Compound & Symmetry & System & Functional & Remark & Result & observed \\
\hline
Ge1 S1 & - & freestanding sheet, uniaxial strain of -0.75% parallel to the shortest primitive vector & HSE06@PBE & - & electron affinity 3.07 eV & - \\
Cu$_3$In$_2$ScO$_6$ (copper indium scandium oxide) & P-3m1 & - & MACE-MPA-0 (machine-learned potential) & without LO-TO splitting & highest zone-center phonon frequency 675 cm⁻¹ & - \\
intermetallic NiAgIn & P6$_3$/mmc & - & r2SCAN meta-GGA & doubtful: it includes the strain energy of another functional's geometry & formation energy 0.17 eV per atom & - \\
ordered W$_{0.5}$Mo$_{0.5}$IrO$_4$ & Pmmm & - & DFT (PBE) & - & density of states within about 0.4 eV of the Fermi level 0.367 states/eV per atom & - \\
kyanite (Al$_2$SiO$_5$) & - & under uniaxial strain of +3% in the [001] direction & SevenNet-0+D3(BJ) (machine-learned potential) & - & volume 9.4 Å³ per atom & unstrained Al2SiO5 (P-1): volume = 9.19 Å³/atom (diffraction) \\
TiSi (titanium silicide) & Cmmm & biaxial ε$_∥$ = -4.5%, (001) plane & DFT-LDA & - & density of states within about 0.2 eV of the Fermi level 0.481 states/eV per atom & - \\
ordered LiCl$_{0.5}$Br$_{0.5}$ & R-3m & - & SevenNet-0 (machine-learned potential) & - & volume 18.8 Å³ per atom & - \\
Pd$_5$NiGe$_3$ (palladium nickel germanide) & Amm2 & biaxial ε$_∥$ = -1.6%, (001) plane & DFT (PBEsol) & - & calculated band gap 0.00 eV & - \\
Ni1 P1 S3 & C2/m & +1% (001) biaxial strain, out-of-plane dimension fixed & DFT-LDA & - & net magnetic moment 0.00 μB per atom & - \\
Br1 Mg2 P1 & P-6m2 & shear strain of +3% between the [1-100] and [11-20] directions & HSE06@PBE & - & calculated band gap 1.60 eV & - \\
Ni$_4$MgGe (nickel magnesium germanide) & P-6m2 & at 15 gigapascals & DFT-LDA & - & calculated band gap 0.00 eV & - \\
body-centered cubic As & - & - & DFT-LDA & - & density of states within about 0.4 eV of the Fermi level 0.519 states/eV per atom; energy relative to the Pm-3m structure 318.9 meV/atom & - \\
PbSe (lead selenide) & - & freestanding sheet, in-plane uniaxial ε = +0.5%, ⊥ shortest lattice translation & DFT (PBEsol) & without LO-TO splitting & highest zone-center phonon frequency 171 cm⁻¹ & - \\
CuO (copper oxide) & P4$_2$/mmc & - & DFT (PBE) & - & lattice constant a 2.952 Å; lattice constant c 5.160 Å; density 5.873 g/cm³; mean distance to the nearest neighbour 1.960 Å; shortest distance from O to its first shell of neighbours 1.960 Å; longest distance from O to its first shell of neighbours 1.960 Å & CuO (C2/c): density = 6.35 g/cm³ (298 K) \\
Ge2 Pb1 Si1 & P-4m2 & - & SevenNet-l3i5 (machine-learned potential) & - & lowest optical phonon at the zone centre (negative if imaginary) 75.40 cm⁻¹ & - \\
rhombohedral AlBiO$_3$ & - & - & DFT (PBEsol) & - & volume 11.0 Å³ per atom & - \\